1. monoclinic Sc6NiRu2Ir3 (C2/m, no. 12): r2SCAN minimum distance from Ir to its nearest neighbors 2.759 angstrom, longest center-to-vertex distance in the Ir coordination polyhedron 2.770 angstrom
2. orthorhombic ScRhZnAu (Pmmm, no. 47): PET-MAD-S 1.6 (machine-learned potential) (remark: without LO-TO splitting) ω_max(Γ) 253 1/cm
3. stannite Cu2CdGeSe4 (I-42m, no. 121), +1.6% uniaxial strain along [100]: r2SCAN+D3(BJ)-ATM V/N 22.9 Å3/atom
4. monoclinic Y4AsP2Se (P2/m, no. 10), +0.75% biaxial strain in the (001) plane: r2SCAN lowest optical phonon frequency at Γ (imaginary shown as negative) 103.8 1/cm
5. tetragonal NiAl4Ge (P4/mmm, no. 123): LDA lowest optical phonon frequency at Γ (imaginary shown as negative) 127.6 1/cm
6. MnGaGe (Fmmm): OFR2 DOS near EF (about ±0.4 eV) 0.491 states/eV per atom, spin polarization near EF 19.83 %
7. monoclinic Hg6S2Te3Se (Cm, no. 8), on the lattice of Cd6S2Te3Se: PBEsol (remark: without LO-TO splitting) ω_max(Γ) 249 1/cm
8. monoclinic BiSbAlS4Cl (Cm, no. 8), on the lattice of BiSbAlS4Br: HSE06+D3(BJ) lowest optical phonon frequency at Γ (imaginary shown as negative) 50.63 1/cm
9. NiAs-type IrSn: LDA V/N 18.9 Å3/atom [measured: volume 19.05 Å³/atom (diffraction)]
10. tetragonal Sr3Sc2O6 (I4/mmm, no. 139), +2.4% biaxial strain in the (001) plane, other dimensions held: vdW-DF3-opt1 energy relative to the unstrained structure 13.80 meV per atom, ⟨σ∥⟩ (tension positive) 6.119 GPa
11. orthorhombic BAl2P3 (Immm, no. 71): r2SCAN+rVV10 calculated band gap 0.00 eV
12. rhombohedral Sb2S2Se (R-3m, no. 166), at 1.5 GPa: r2SCAN+D3(BJ) V/N 24.3 Å3/atom
13. hexagonal YZnGa (P6_3mc, no. 186), at 4 GPa: HSE12 DOS near EF (about ±0.2 eV) 0.093 states/eV per atom
14. cubic Sr3CeHg4 (Im-3m, no. 229): PET-OMat-S (machine-learned potential) shear sound speed (polycrystalline) 1.527 km/s, Debye characteristic temperature from elastic data 160.5 K
15. monoclinic BiSbSSe2 (Cm, no. 8): r2SCAN+D3(BJ) V/N 27.3 Å3/atom
16. tetragonal CdAu2Zn (P4/mmm, no. 123): WC (remark: doubtful: it relaxed to a cell whose proportions differ from the given one's by over 8%) DOS near EF (about ±0.2 eV) 0.238 states/eV per atom, Fermi-surface average of vF 13.77 10⁵ m/s
17. orthorhombic Ba3CaTe4 (Cmmm, no. 65): PBEsol E_f -1.73 eV/atom
18. InTe (R-3m), -1.6% biaxial strain in the (0001) plane: TASK calculated min. direct gap 1.610 eV [measured: unstrained InTe (I4/mcm): band gap 0.22 eV (polycrystal, optical absorption)]
19. rhombohedral ZnCrF6 (R-3, no. 148), -1.2% uniaxial strain along [0001]: HSE06 mean strain normal to the load axis 0.592 %
20. tetragonal ZnIn2SnP4 (I-42m, no. 121): r2SCAN a-axis length 5.776 angstrom, c 11.59 angstrom, ρ 4.618 g cm⁻³, average nearest-neighbour interatomic distance 2.451 angstrom
21. cubic Ta3Ag (Pm-3n, no. 223): SevenNet-l3i5 (machine-learned potential) lowest optical phonon frequency at Γ (imaginary shown as negative) 24.01 1/cm
22. Sr3GeN3 (R-3), on the lattice of Ca3GeN3: r2SCAN average nearest-neighbour interatomic distance 2.111 angstrom, mean distance between the strontium site and the 4 closest atoms 2.506 angstrom
23. cubic CrRu2Zn (Fm-3m, no. 225), at 10 GPa: PBEsol DOS near EF (about ±0.2 eV) 0.748 states/eV per atom, Fermi-surface average of vF 2.895 10⁵ m/s
24. orthorhombic TiVSi2 (Immm, no. 71): r2SCAN calculated band gap 0.00 eV
25. Ag3Ga (Pm-3m), -0.8% biaxial strain in the (111) plane: PBEsol V/N 16.3 Å3/atom
26. Zr2NbN (P63/mmc): PBEsol (remark: without LO-TO splitting) ω_max(Γ) 509 1/cm
27. tetragonal BaAu2Si2 (I4/mmm, no. 139): r2SCAN lowest optical phonon frequency at Γ (imaginary shown as negative) 45.07 1/cm
28. orthorhombic Ti3NbSi2 (Cmmm, no. 65): HSE06 (remark: doubtful: it includes the strain energy of another functional's geometry) E_f -0.59 eV/atom
29. tetragonal InAlP2 (P-4m2, no. 115), +2% biaxial strain in the (001) plane: GFN1-xTB (tight binding) energy relative to the unstrained structure 4.821 meV per atom, ⟨σ∥⟩ (tension positive) 1.600 GPa
30. tetragonal ZrPtCoZn (I-4m2, no. 119): PBEsol+SOC total magnetic moment per atom 0.24 μ_B/atom
31. Ba2SrY (Cmmm): LDA V/N 43.6 Å3/atom
32. trigonal AcHgO6I (P312, no. 149): PBEsol Debye characteristic temperature from elastic data 273.9 K